Calculations on Ge1 Hf1 Y1 (P4/nmm, tetragonal) with PET-OMat-S (machine-learned potential) yield a shear modulus (VRH average) of 40.87 GPa, a modulus of elasticity (Hill average) of 105.4 GPa, a C11 of 116.6 GPa, a C12 of 79.86 GPa, a C13 of 49.24 GPa and a C33 of 159.2 GPa.
Calculations on Fr1 Li3 S2 (P-3m1, trigonal) ((10-10) biaxial strain, ε = +1%) with PBEsol yield a mean atomic volume of 32.5 Å³ per atom.
Calculations on YZnSi (I41md) with PBEsol yield a ΔEf of -0.69 eV per atom.
Calculations on Ca2AgGa (Fm-3m) with PBEsol yield a mean atomic volume of 23.9 Å³ per atom.
Calculations on Br1 Cs1 F6 (R-3m, rhombohedral) ((11-20) biaxial strain, ε = +0.75%) with HSE06 yield a computed minimum direct energy gap of 5.342 eV.
Calculations on Ga4 N1 P3 (P3m1, trigonal) with PBEsol yield a wavenumber of the lowest-lying optical phonon at the Brillouin zone centre (negative if imaginary) of 62.62 cm⁻¹.
Calculations on As1 Cs3 S3 (R3m, rhombohedral) with PBEsol yield a mean atomic volume of 33.9 Å³ per atom.
Calculations on Bi2 Li2 Mg1 Zn1 (P-4m2, tetragonal) with r²SCAN yield a ΔEf of -0.39 eV per atom.
With r²SCAN, we obtain for Hg1 Sn1 Te4 Zn2 (I-4, tetragonal) a ΔEf of -0.27 eV per atom.
With rVV10, we obtain for Cl1 F3 Pt2 Se2 (P1, triclinic) a shear modulus (VRH average) of 14.51 GPa, a modulus of elasticity (Hill average) of 36.99 GPa and a Voigt-Reuss-Hill Poisson ratio ν_VRH of 0.275.
Calculations on zinc-blende CdSe (F-43m, cubic) ((111) biaxial strain, ε = -1.5%) with PBEsol on HSE06 bands with spin–orbit coupling yield an isotropically averaged electron mobility μe at 300 K of 793.6 cm² V⁻¹ s⁻¹, an electron mobility (strain-plane average, 300 K) of 785.4 cm² V⁻¹ s⁻¹, an electron mobility perpendicular to the strained plane at 300 K of 810.0 cm² V⁻¹ s⁻¹, an orientation-averaged mobility of holes at 300 K of 65.14 cm² V⁻¹ s⁻¹, a mean in-plane hole mobility at 300 K (plane of strain) of 80.93 cm² V⁻¹ s⁻¹ and a component of the hole mobility tensor normal to the strained plane at 300 K of 33.56 cm² V⁻¹ s⁻¹. When unstrained CdSe (zincblende, F-43m) is measured, the hole mobility is 10 cm²/(V s) (intrinsic). When unstrained CdSe (β, F-43m) is measured, the electron mobility is 500 cm²/(V s) (single crystal, 300 K, largest measured, nearly pure).
With evGW0@r²SCAN, we obtain for CuPt-ordered Ga0.5Al0.5As ((0001) biaxial strain, ε = -1.5%) a computed minimum direct energy gap of 2.210 eV.
Calculations on Ti3W5 (Cmmm) with PBEsol yield a wavenumber of the lowest-lying optical phonon at the Brillouin zone centre (negative if imaginary) of 112.1 cm⁻¹, an electron-phonon coupling constant λ of 0.756 and a 300 K electron mean free path of 3.699 nm.
Calculations on Ge1 O8 Ti3 (Pmmm, orthorhombic) with r²SCAN yield a mean atomic volume of 10.2 Å³ per atom.
With PBEsol, we obtain for Hf1 Mg1 O6 Sc2 (R-3, rhombohedral) a C33 of 142.1 GPa, a C44 of 42.69 GPa, a Voigt-Reuss-Hill Poisson ratio ν_VRH of 0.253, an isotropic aggregate VP of 6.395 km s⁻¹, an aggregate shear-wave velocity VS of 3.675 km s⁻¹ and a Debye characteristic temperature from elastic data of 530.5 K.
With rVV10, we obtain for NbVO5 (Pmn21) an average electron effective mass of 1.55 m0.
Calculations on Rb2AsOF5 (I4mm) (+1% biaxial strain in the (110) plane) with vdW-DF2 yield an energy difference ΔE with respect to the unstrained lattice of 0.073 meV per atom and an average in-plane stress (σxx + σyy)/2 (tensile > 0) of 0.271 GPa.
With HSE06, we obtain for Al3 Cu1 Ni2 (Cmmm, orthorhombic) (at a pressure of 20 GPa) a mean atomic volume of 11.0 Å³ per atom.
With LDA+SOC, we obtain for P2 Se1 Th2 (P-3m1, trigonal) a wavenumber of the lowest-lying optical phonon at the Brillouin zone centre (negative if imaginary) of 75.57 cm⁻¹.
Calculations on Mg2SiO4 (Fd-3m) (-1.5% uniaxial strain along [111]) with DD-RSH-CAM yield a computed energy gap of 9.19 eV. As measured, unstrained Mg2SiO4 (forsterite, olivine, Pnma) has a band gap of 8.8 eV (approximate).
Calculations on As2 Lu6 P1 Sb3 (C2/m, monoclinic) with r²SCAN yield a bulk modulus B of 77 GPa.
Calculations on La3 Lu1 S3 Se3 Y2 (Cm, monoclinic) with BEEF-vdW yield a mean atomic volume of 24.7 Å³ per atom.
Calculations on hexagonal close-packed Ir with TM yield a mean atomic volume of 14.1 Å³ per atom. Measurements on Ir (Fm-3m) find a volume of 14.15 Å³/atom (diffraction).
Calculations on alpha-PbO2 (Pbcn, orthorhombic) with PET-MAD-S 1.6 (machine-learned potential) (remark: without LO-TO splitting) yield a highest-frequency Γ mode without LO–TO splitting of 621 cm⁻¹. As measured, PbO2 (P42/mnm) has a highest zone-centre phonon of 653 cm⁻¹ (Raman).